DFT results

## BaSO4 (Pnma)
r2SCAN0 results
remark: of the electrons alone, at long wavelengths
refractive index: 1.61
birefringence: 0.0126
expt.: refractive index = 1.648 (baryte, at 589.3 nm), size of the birefringence = 0.012 (baryte, single crystal, at 589 nm)

## Cu₂ZnSnSe₄ (I-42m)
SCAN results
volume: 22.9 Å³ per atom
expt.: volume = 22.93 Å³/atom (diffraction)

## chalcopyrite CuAlTe₂, on the r2SCAN+rVV10 structure
PBE0 results
calculated band gap: 2.90 eV
expt.: band gap = 2.06 eV (approximate)

## CaSiN₂ (Pbca)
revTPSS results
volume: 12.1 Å³ per atom
expt.: volume = 12.11 Å³/atom (150 K, diffraction)

## FeSi-type CrSi
PET-OMATPES (a learned potential that was trained on r2SCAN), at its own relaxed structure and not DFT's results
volume: 12.1 Å³ per atom
expt.: volume = 12.33 Å³/atom (diffraction)

## Ti₂InC (P6₃/mmc)
MS2 results
bulk modulus: 141 GPa
expt.: bulk modulus = 148 GPa (211 MAX phase, hexagonal, powder, 300 K, high-pressure synchrotron XRD in DAC)

## Cr₅Ge₃ (I4/mcm)
PBE0 results
remark: in its own antiferromagnetic order
net moment: 0.00 μB per atom

## Y₂C electride
HSE06 results
energy of formation: -0.37 eV per atom

## zincblende BP (F-43m)
revPBE results
remark: without LO-TO splitting
top optical phonon: 793 cm⁻¹
expt.: highest zone-centre phonon = 794 cm⁻¹ (zinc blende, 300 K, Raman scattering)

## ZrGeO4 (I41/a)
PBE0 results
lattice constant a: 4.862 Å
lattice constant c: 10.554 Å
expt.: a = 4.87, c = 10.57 Å (scheelite type)

## alpha-GeSe (Pnma)
r²SCAN results
calculated least direct gap: 1.10 eV
expt.: smallest direct gap = 1.15 eV (single crystal, room-temperature absorption)

## BiMg2VO6 (Pnma)
PBEsol results
volume: 13.2 Å³ per atom

## Gd₅Si₃ (P6₃/mcm)
PBEsol results
net moment: 4.67 μB per atom

## Cs₂HgSn₃Se₈ (P2₁2₁2₁), on the r2SCAN+rVV10 structure
G0W0@HSE06 results
calculated band gap: 2.43 eV
expt.: band gap = 1.96 eV (orthorhombic)

## Heusler Co₂TiAl (Fm-3m)
revPBE+D3 results
volume: 11.8 Å³ per atom

## C14 TiCr2 (P63/mmc)
rev-vdW-DF2 results
volume: 13.2 Å³ per atom
expt.: volume = 14.05 Å³/atom (diffraction)

## bütschliite K₂Ca(CO₃)₂
r2SCAN0 results
bulk modulus: 55 GPa
expt.: bulk modulus = 48.8 GPa (single crystal, 298 K, single-crystal synchrotron XRD in helium to 6 GPa)

## AlB2-type ScB₂
r2SCAN+D4 results
isotropic shear modulus: 210 GPa
isotropic Young's modulus: 467 GPa
isotropic Poisson's ratio: 0.112
elastic constant C11: 526 GPa
elastic constant C12: 46.9 GPa
elastic constant C13: 65.8 GPa
expt.: Young's modulus = 480 GPa (experiment quoted from Levchenko et al.)

## C15 GdFe₂ (Fd-3m)
vdW-DF2 results
energy of formation: -0.11 eV per atom
expt.: formation enthalpy = -34.79 kJ/mol (298 K, solution calorimetry in molten Al)

## K₃SmGa₃B₁₂S₁₂I (P6₃22)
HSE06+D3 results
remark: 4f levels left out
calculated least direct gap: 3.45 eV
expt.: optical gap = 2.35 eV (diffuse reflectance)

## Re₂C (P6₃/mmc)
PBE0 results
bulk modulus: 452 GPa
expt.: bulk modulus = 375 GPa (single crystal, single-crystal XRD under compression)

## Ag2MoI4O14 (C2/c)
optB88-vdW results
lattice constant a: 12.441 Å
lattice constant b: 5.719 Å
lattice constant c: 17.500 Å
cell angle β: 98.80 degrees

## orpiment (As₂S₃) (P2₁/c)
rev-vdW-DF2 results
calculated least direct gap: 1.87 eV
expt.: As2S3 (phase not stated): smallest direct gap = 2.9 eV (single crystal, 10 K, strong direct-transition edge, optical absorption)

## Heusler Ru2HfSn (Fm-3m)
PBE results
volume: 16.8 Å³ per atom